Calculated properties

r2SCAN-L run on cubic NbRh₂ (Fd-3m, no. 227) finished: density of states within about 0.2 eV of the Fermi level = 1.501 states/eV per atom
DFT (PBEsol) run on orthorhombic Ba₂CuPd₃Zn₄ (C222, no. 21), +2% [100] uniaxial strain finished: density of states within about 0.2 eV of the Fermi level = 0.442 states/eV per atom, energy relative to the unstrained cell = 0.651 meV/atom, uniaxial stress, positive in tension = 0.547 GPa
HSE06 hybrid DFT run on cubic MoCu₃Te₄ (P-43m, no. 215) (remark: without LO-TO splitting) finished: highest zone-center phonon = 251 cm⁻¹
rev-vdW-DF2 run on rhombohedral Ba₂BiNbO₆ (R3, no. 146) finished: volume = 17.0 Å³ per atom
MS1 run on trigonal SrBi₂O₆ (P-31m, no. 162), uniaxial ε_[11-20] = +3%, ε_⊥ = 0 finished: onset of strong absorption (10 per μm) = 2.403 eV, reflectance at 589 nm = 19.21 %, refractive index at 589 nm = 2.525, extinction coefficient at 589 nm = 0.276, refractive index at 193 nm = 2.139, extinction coefficient at 193 nm = 0.640
HSE06 hybrid DFT run on tetragonal Ti₂Cu₃ (I4/mmm, no. 139), -0.5% (001) biaxial strain (remark: doubtful: the k-mesh, or the interpolation on it, may be too coarse) finished: largest spin moment on one atom = 0.584 μB
r2SCAN meta-GGA run on Nb2WSi3C6 (P3m1), +2% uniaxial strain along [1-100] finished: density of states within about 0.4 eV of the Fermi level = 0.260 states/eV per atom, energy relative to the unstrained cell = 4.436 meV/atom, uniaxial stress, positive in tension = 5.969 GPa
PET-MAD-S 1.6+D3(BJ) (machine-learned potential) run on monoclinic NaGaCr₂O₈ (C2/m, no. 12), +3.6% (100) biaxial strain finished: energy relative to the unstrained cell = 12.08 meV/atom, mean in-plane stress, positive in tension = 3.933 GPa
TASK run on monoclinic Ba₃SrAu₂O (C2/m, no. 12), +1% [010] uniaxial strain finished: calculated band gap = 0.00 eV
optB88-vdW run on tetragonal KLaSn₂O₆ (I-42m, no. 121), +2% (001) biaxial strain finished: calculated band gap = 1.24 eV
PET-OMat-S (machine-learned potential) run on monoclinic CsVAs₂O₇ (C2, no. 5), +4.5% (010) biaxial strain finished: volume = 21.1 Å³ per atom
PBEsol+D3 run on orthorhombic MgHg₄Zn₂Se₇ (Imm2, no. 44) (remark: doubtful: it includes the strain energy of another functional's geometry) finished: formation energy = -0.43 eV per atom
r2SCAN meta-GGA run on tetragonal PuCu₂Si₂ (I4/mmm, no. 139) finished: volume = 15.9 Å³ per atom
optPBE-vdW run on monoclinic W₅Co₂Ni₅ (C2/m, no. 12) (remark: doubtful: it includes the strain energy of another functional's geometry) finished: formation energy = 0.08 eV per atom
HSE03 run on monoclinic Y₄CNS₂ (P2/m, no. 10), -0.8% (001) biaxial strain finished: volume = 18.0 Å³ per atom
HSE06 hybrid DFT run on monoclinic Sr₂UCu₂S₅ (C2/m, no. 12), uniaxial ε_[001] = +3%, ε_⊥ = 0 finished: largest spin moment on one atom = 1.882 μB
SevenNet-0 (machine-learned potential) run on orthorhombic Hf₃NbO₈ (Cmmm, no. 65) finished: shear modulus (Hill average) = 97.52 GPa, Young's modulus (Hill average) = 256.2 GPa, Poisson's ratio (Hill average) = 0.314, longitudinal speed of sound in a polycrystal = 6.105 km/s, transverse speed of sound in a polycrystal = 3.182 km/s, elastic Debye temperature = 478.6 K
DFT (PBEsol) run on tetragonal Fe₂PtNiN (P4/mmm, no. 123), P = 10 GPa finished: density of states within about 0.2 eV of the Fermi level = 0.825 states/eV per atom, spin polarisation near the Fermi level = -57.32 %, shear modulus (Hill average) = 115.5 GPa, Young's modulus (Hill average) = 305.6 GPa, elastic constant C11 = 473.8 GPa, elastic constant C12 = 182.8 GPa
r2SCAN meta-GGA run on beta-NaFeO2-type MgSiN₂, +1.6% [001] uniaxial strain finished: electron effective mass = 0.36 electron masses
DFT-LDA run on hexagonal MoTe₂ (P-6m2, no. 187), P = 2 GPa finished: volume = 23.6 Å³ per atom; vs measured: MoTe2 (P63/mmc) at ambient pressure: volume = 24.96 Å³/atom (diffraction)
MACE-MPA-0 (machine-learned potential) run on triclinic Zr₆RuS (P-1, no. 2) finished: shear modulus (Hill average) = 38.19 GPa, Young's modulus (Hill average) = 103.2 GPa, Poisson's ratio (Hill average) = 0.351, longitudinal speed of sound in a polycrystal = 4.974 km/s, transverse speed of sound in a polycrystal = 2.381 km/s, elastic Debye temperature = 289.1 K
DFT (PBEsol) run on AgAuSn (F-43m) finished: volume = 21.8 Å³ per atom
PET-OMat-S (machine-learned potential) run on monoclinic Co₂Pt₂NiAl (C2/m, no. 12) finished: volume = 12.9 Å³ per atom
EAM (force field) run on Pt3Ag7 (C2/m), -0.75% biaxial strain in the (001) plane finished: energy relative to the unstrained cell = 1.113 meV/atom, mean in-plane stress, positive in tension = -1.521 GPa
r2SCAN meta-GGA run on tetragonal Au₄Cu₃In (I4/mmm, no. 139), +0.8% [100] uniaxial strain finished: lattice constant c = 14.34 Å, density = 14.41 g/cm³, mean distance to the nearest neighbour = 2.710 Å, shortest distance from In to its first shell of neighbours = 2.841 Å, longest distance from In to its first shell of neighbours = 2.963 Å, mean transverse strain = -0.401 %
rev-vdW-DF2 run on SnGeO3 (P21/m) (remark: doubtful: it relaxed to a cell whose proportions differ from the given one's by over 8%) finished: hole mass (harmonic mean over directions) = 1.105 m_e
DD-r2SCANH run on trigonal Ca₃Ga₃Sn₂VO₁₄ (P321, no. 150), lattice fixed to that of Ca₃Al₃Sn₂VO₁₄ finished: onset of strong absorption (10 per μm) = 4.398 eV, reflectance at 589 nm = 10.48 %, refractive index at 589 nm = 1.957, refractive index at 193 nm = 2.158, extinction coefficient at 193 nm = 0.440
HSE06 hybrid DFT run on rhombohedral CaCrF₆ (R-3m, no. 166), lattice fixed to that of SrCrF₆ (remark: doubtful: the run may have ended in a false, metastable or unconverged electronic or spin state) finished: largest spin moment on one atom = 2.108 μB
PET-OMat-S (machine-learned potential) run on La3Ir7Pd2 (R-3m) finished: lowest optical phonon at the zone centre (negative if imaginary) = 54.39 cm⁻¹
HISS run on Ni2Cu3 (Immm) (remark: doubtful: the cell isn't fully relaxed) finished: density of states within about 0.2 eV of the Fermi level = 0.227 states/eV per atom, spin polarisation near the Fermi level = -8.26 %, largest spin moment on one atom = 0.968 μB
vdW-DF2 run on triclinic Zn₃CdGa₂N₂O₄ (P1, no. 1), -0.75% [100] uniaxial strain finished: calculated band gap = 0.98 eV
PET-MAD-S 1.6 (machine-learned potential) run on LiAgSr2Te2F2 (P-4m2) finished: lowest optical phonon at the zone centre (negative if imaginary) = 54.89 cm⁻¹